Calculated properties

crystal  symmetry  system  experiment  method  remark  result
MoSeTe  P-3m1  sheet, 3 layers  -  LDA  doubtful  electron affinity 4.0 eV
TiMoN  I41md  -  -  optB88-vdW  -  density of states within about 0.2 eV of the Fermi energy 0.766 states/eV per atom
BiSb3Te6  Cm  neutral missing Sb atom (v(Sb)) (site 2 of 3), 30-atom cell, from the pure elements  -  PBE+D3(BJ)  -  ΔEf 1.7 eV
Zn2GeSiN4  Pc  -  -  GGA-PBEsol  -  formation energy from the elements -0.6 eV per atom
B31 nickel monosilicide  -  (001) facet, 13.8 Å film  -  GGA-PBE  -  density of states within about 0.2 eV of the Fermi energy 0.402 states/eV per atom
HfTi2WSi8  Pm  -  -  GGA-PBE  -  density of states within about 0.4 eV of the Fermi energy 0.406 states/eV per atom
ZrTiSe2Te2  Pm  ultrathin sheet, 2 layers  -  PBE+D3(BJ)  -  nearest-neighbor distance averaged over all atoms 2.651 Å; thickness t measured between outermost atomic centres 9.723 Å; average interlayer spacing 6.298 Å
In6PAs3Sb2  P3m1  -  -  GGA-PBE  -  lattice parameter a 4.440 Å; c-axis length 21.80 Å
PdNiSi2  Pmn21  -  -  GGA-PBEsol  -  atomic volume 13 Å³/atom
stannic oxide (SnO2)  P3221  (0001) facet, 10.6 Å film  -  GGA-PBEsol  doubtful: it includes the strain energy of another functional's geometry  surface energy γ 0.4 J/m²
NbMn  -  thin (010)-oriented layer, about 11 Å thick ({110} on the underlying cubic axes)  -  LDA  -  workfunction 4.4 eV
YScF6  Fm-3m  Zr substituting for Y, 1 in 4  -  GGA-PBEsol  -  total magnetization of the cell 1 μ_B; highest spin magnetic moment among all atomic sites 0.495 μ_B
ordered Ge0.5Si0.5O2  Pc  (010) facet, 14.1 Å film  -  PBE0@PBE  -  IP 9.8 eV
InLiO  P4/mmm  neutral interstitial In (In(i)), 24-atom cell  -  GGA-PBEsol  -  maximum host-atom displacement Δr_max 1.913 Å
TaVO5  P21/m  -  TaVO5 (Pnma): volume = 16.19 Å³/atom (diffraction)  PET-OMat-S+D3(BJ) (machine-learned potential)  -  atomic volume 12 Å³/atom
α-V2O5  Pmmn  sheet, 2 layers  -  r2SCAN+D3(BJ)  -  cleaving energy 0.5 J/m²
RuPt3  Imm2  -  -  SevenNet-0 (machine-learned potential)  -  atomic volume 15 Å³/atom
AuCu I  -  (110) facet, 4.0 Å film  -  GGA-PBE  -  workfunction 5.0 eV
CoAuAs2S2  P21  (100) facet, 17.6 Å film  -  GGA-PBE  -  workfunction 4.9 eV
Heusler LiPd2Ge  -  (110) facet, 8.5 Å film  -  r²SCAN  -  nearest-neighbor distance averaged over all atoms 2.533 Å; film thickness t from the outermost nuclear positions 7.098 Å; minimum interatomic distance 2.475 Å
ordered Sn0.75Si0.25S2  C2  -  -  revPBE  -  conduction-band effective mass 0.62 m_0
Sc3CuS3Se2  P-62m  -  -  GGA-PBE  -  direction-averaged optical dielectric constant 6.096; n_avg (long-wavelength limit, mean over directions) 2.469
VAuZn2  P4/mmm  (110) facet, 5.8 Å film  -  PET-OMAD-S (machine-learned potential)  -  surface energy γ 1.4 J/m²
ordered Mg0.5Zn0.5Se  P3m1  neutral missing Zn atom (v(Zn)), under -0.8% of biaxial strain in the (0001) plane, 36-atom cell  -  LAK  -  total magnetization of the cell 1.981 μ_B; highest spin magnetic moment among all atomic sites 0.272 μ_B